| Compound | Space group | Case | Method | Remark | Result | experimental value |
|---|---|---|---|---|---|---|
| ScIn2Al3N6 | P31m, trigonal | - | GGA-PBEsol | - | volume 12.7 Å³/atom | - |
| rock-salt CsCl | Fm-3m | - | LDA | - | volume 38.3 Å³/atom | volume = 43.24 Å³/atom (diffraction) |
| TlInS3 | R3m | - | PBE+D3(BJ) | - | volume 22.5 Å³/atom | - |
| Ba2HfZrO6 | P4/mmm, tetragonal | using the Sr2HfZrO6 cell parameters | r²SCAN | - | calculated band gap 3.93 eV | - |
| ZrWSe2Te2 | P2/m, monoclinic | - | PBE+D3(BJ) | - | density 8.134 g/cm³; mean distance to the nearest neighbour 2.660 Å; lattice constant a 6.141 Å; lattice constant b 3.589 Å; lattice constant c 6.383 Å; β of the conventional cell 93.03 ° | - |
| ordered Si0.5Ge0.5 | Pmma, orthorhombic | - | GW (G₀W₀@LDA) | - | calculated smallest direct gap 1.008 eV | - |
| La3Ge2N3O4 | Immm, orthorhombic | - | HSE03 | - | calculated smallest direct gap 1.632 eV | - |
| w-indium nitride | - | (11-20) biaxial strain, ε = -1.2% | GFN1-xTB (tight binding) | without LO-TO splitting | highest zone-center phonon frequency 438 cm-1 | InN (F-43m): highest zone-centre phonon = 457 cm⁻¹ (film, Raman scattering) |
| zinc germanium nitride (ZnGeN2) | Ima2, orthorhombic | - | GGA-PBEsol | - | calculated band gap 0.00 eV | ZnGeN2 (Pna21): band gap = 3.4 eV (photoluminescence) |
| Zn4GeSiO8 | I-4, tetragonal | - | rigid-ion Morse (force field) | without LO-TO splitting | highest zone-center phonon frequency 897 cm-1 | - |
| B2 ruthenium aluminide | - | - | MACE-MPA-0 (machine-learned potential) | - | volume 13.6 Å³/atom | volume = 13.39 Å³/atom (diffraction) |
| CdSn2ZnO4 | P4mm | - | SevenNet-0+D3(BJ) (machine-learned potential) | - | volume 15.6 Å³/atom | - |
| TaMo2 | I4/mmm, tetragonal | using the WMo2 cell parameters | GGA-PBE | - | density of states within about 0.2 eV of the Fermi level 0.420 states/eV per atom; Drude plasma energy (mean over directions) 7.252 eV; Drude plasma energy (in the basal plane) 7.442 eV; Drude plasma energy (along c) 6.856 eV; resistivity times mean free path, ρλ (mean over directions) 8.606 10⁻¹⁶ Ω m²; resistivity times mean free path, ρλ (in the basal plane) 8.258 10⁻¹⁶ Ω m² | - |
| ZrWMo2N4 | P2/m | -1% biaxial strain in the (010) plane | GGA-PBE | - | calculated band gap 0.00 eV | - |
| GeSi5N8 | Pm | -1.5% biaxial strain in the (001) plane | PET-MAD-S 1.6 (machine-learned potential) | - | energy relative to the unstrained cell 6.732 meV/atom; mean in-plane stress, positive in tension -6.870 GPa | - |
| Rh2Sn | Pnma, orthorhombic | - | r²SCAN | - | longest distance from Sn to its first shell of neighbours 2.925 Å | - |
| CrTi6C4Ge | P-6m2 | - | GGA-PBE | doubtful | net magnetic moment 0.18 μB/atom | - |
| ordered HfS0.5Se1.5 | P3m1, trigonal | - | HSE06@PBE | - | calculated smallest direct gap 2.129 eV | HfS0.5Se1.5 (alloy, P-3m1): band gap = 1.35 eV (300 K, optical absorption edge) |
| zinc metasilicate (ZnSiO3) | C2/m, monoclinic | - | PBE+D3(BJ) | doubtful | hole mass (harmonic mean over directions) 2.732 m_e | - |
| Sn2C | I4_1/amd, tetragonal | - | MACE-MPA-0 (machine-learned potential) | - | formation energy 0.94 eV/atom | - |
| tetragonal chromium monoboride | I4_1/amd, tetragonal | +2.25% shear deformation between [110] and [001] | r²SCAN | - | mean distance to the nearest neighbour 1.950 Å; shortest distance from B to its first shell of neighbours 1.764 Å; longest distance from B to its first shell of neighbours 1.781 Å | - |
| Ca2ZrTiO6 | P4mm, tetragonal | - | GGA-PBEsol | - | formation energy -3.26 eV/atom | - |
| Sn2SeTe | R-3m | - | revPBE | - | calculated band gap 0.00 eV | - |
| BaNi2P2O8 | R-3 | +1% biaxial strain in the (10-10) plane | vdW-DF-cx | - | net magnetic moment 0.00 μB/atom | - |